DFT results

NbWCN in Pmm2, -4.5% biaxial strain in the (010) plane by PBEsol -> volume 10 A^3/atom
wurtzite zinc oxide, applied [11$\bar{2}$0]–[0001] shear of +3% by PET-MAD-S 1.6 (machine-learned potential) -> strain energy per atom 1.256 meV atom⁻¹, shear stress component 1.131 GPa
Pb4CGe3 in Amm2 by PET-OMat-S (machine-learned potential) -> bulk modulus K 42 GPa
Ge$_{2}$S$_{2}$TeSe, isolated sheet, under an in-plane biaxial strain of -0.8% by PBE (remark: doubtful) -> workfunction 4.9 eV
antimony sulfobromide (SbSBr) in Pnma, +2% biaxial strain parallel to (010), zero out-of-plane strain by PBE+D3 -> m$_{e}$* 0.38 m0
β-silicon nitride in P6$_{3}$/m, -0.8% equibiaxial strain in (11$\bar{2}$0) by PET-OMAD-S (machine-learned potential) -> volume 10 A^3/atom; vs experiment: unstrained Si3N4 (P63/m): volume = 10.39 Å³/atom (150 K, diffraction)
Zn$_{3}$SnSe$_{4}$ in P4/mmm by rev-vdW-DF2 -> theoretical band-gap energy 0.0 eV
NbTaLi$_{2}$O$_{6}$ in C2, uniaxial strain ∥ [001]: -1% by PBE -> theoretical minimum direct band gap 3.740 eV
ordered Sc$_{0.5}$In$_{0.5}$N in R$\bar{3}$m by LDA -> reciprocal of the direction-averaged inverse hole effective mass 0.397 m0, VRH shear modulus G 116.1 GPa, Young's modulus E in the Hill approximation 294.0 GPa, c$_{11}$ 409.2 GPa, c$_{12}$ 123.3 GPa
SnZnO2 in P3m1 by r²SCAN -> reciprocal of the direction-averaged inverse hole effective mass 0.879 m0
HfZrC2 in P4/mmm, -3% uniaxial strain along [100] by PET-OMAD-S (machine-learned potential) -> strain energy per atom 12.71 meV atom⁻¹, uniaxial stress (tension positive) -11.42 GPa
VW$_{2}$ZrSi$_{4}$ in Pmm2, at 4 gigapascals by PBE -> volume 15 A^3/atom